Al₂AsInP₂ (#119), ε_biax = -3% in the (110) plane by MACE-MPA-0 (machine-learned potential) -> energy relative to the unstrained cell 13.07 meV/atom, mean in-plane stress, positive in tension -3.019 GPa
AlGaSSe₂TeZn (#1) by HISS -> volume 24.9 Å³ per atom
CdZn₂Zr (#123) by r2SCAN+SOC -> density of states within about 0.2 eV of the Fermi level 0.416 states/eV per atom, mean Fermi velocity 6.662 10⁵ m/s
Hf4RhZn (P4/mmm) by TM -> energy of formation -0.41 eV per atom
AsLa₄PSb₂ (#10), uniaxially strained by +1% along [001], zero transverse strain by HISS+SOC -> density of states within about 0.2 eV of the Fermi level 0.049 states/eV per atom, energy relative to the unstrained cell 1.162 meV/atom, uniaxial stress, positive in tension 1.161 GPa
Br₆MgSn (#148) by GW (G0W0 from HSE06) -> calculated band gap 3.20 eV
Br₁₂CsPb₄Rb₃ (#6) by r2SCAN+rVV10 (remark: doubtful: it includes the strain energy of another functional's geometry) -> energy of mixing from CsPbBr3 and RbPbBr3 in the Pnma structure 0.148 meV/atom
AlAs₂In₂N (#156) by HSE06 -> volume 21.8 Å³ per atom
Br₆HgLaNa (#149), at a pressure of 1 GPa by HSEsol -> calculated band gap 3.14 eV
AgCdY₂ (#123), ε_biax = -2.4% in the (001) plane by HISS (remark: without LO-TO splitting) -> top optical phonon 153 cm⁻¹
Cd₂Mg₃S₂Te₃ (#160), ε_biax = +2% in the (0001) plane by rSCAN -> energy relative to the unstrained cell 5.445 meV/atom, mean in-plane stress, positive in tension 1.500 GPa
Cl₆Cu₂GePb (#148) by MACE-MPA-0 (machine-learned potential) -> shear modulus (Hill average) 7.73 GPa, Young's modulus (Hill average) 21.41 GPa, Poisson's ratio (Hill average) 0.385, longitudinal speed of sound in a polycrystal 3.311 km/s, transverse speed of sound in a polycrystal 1.431 km/s, elastic Debye temperature 159.9 K
HgS (#136) by PBEsol+D3 -> volume 26.0 Å³ per atom [measured: HgS (F-43m): volume 25.05 Å³/atom (diffraction)]
MoP2 (Cmc21), -2% biaxial strain in the (100) plane by PET-MAD-S 1.6 (machine-learned potential) -> volume 14.4 Å³ per atom
BIn₄PSb₄ (#160) by optB86b-vdW -> calculated band gap 0.00 eV
LiRbS₂Zn (#15) by r2SCAN+D3(BJ)-ATM (remark: doubtful: it includes the strain energy of another functional's geometry) -> energy of formation -1.35 eV per atom
chalcopyrite MgP₂Si, +3% [100] uniaxial strain by r2SCAN -> lowest optical phonon at the zone centre (negative if imaginary) 135.3 cm⁻¹, mean lattice thermal conductivity at 300 K 23.76 W/(m K), lattice thermal conductivity across the c axis at 300 K 24.61 W/(m K), lattice thermal conductivity along the c axis at 300 K 22.06 W/(m K), mean lattice thermal conductivity at 300 K with a single isotope of each element 24.28 W/(m K)
β-PbO2 (P42/mnm) by PBEsol (remark: without LO-TO splitting) -> top optical phonon 615 cm⁻¹ [measured: highest zone-centre phonon 653 cm⁻¹ (Raman)]
ZrAuZn4 (P6/mmm), +1.6% biaxial strain in the (11-20) plane by PET-MAD-S 1.6 (machine-learned potential) -> lowest optical phonon at the zone centre (negative if imaginary) 66.97 cm⁻¹
BaClPSr (#160) by DD-PBE0 -> calculated smallest direct gap 2.406 eV
purple plague (Al₂Au), ε_biax = +1.2% in the (001) plane by HSE06 (remark: without LO-TO splitting) -> top optical phonon 272 cm⁻¹
CaScAu2Pb2 (P-3m1) by PBEsol (remark: doubtful: it relaxed to a cell whose proportions differ from the given one's by over 8%; without LO-TO splitting) -> top optical phonon 204 cm⁻¹
GeHfPdSi (#31) by PET-MAD-S 1.6 (machine-learned potential) -> volume 17.3 Å³ per atom
CaMgSi (#129) by PBEsol -> density of states within about 0.2 eV of the Fermi level 0.127 states/eV per atom, shear modulus (Hill average) 36.85 GPa, Young's modulus (Hill average) 89.18 GPa, elastic constant C11 104.3 GPa, elastic constant C12 16.84 GPa, elastic constant C13 31.47 GPa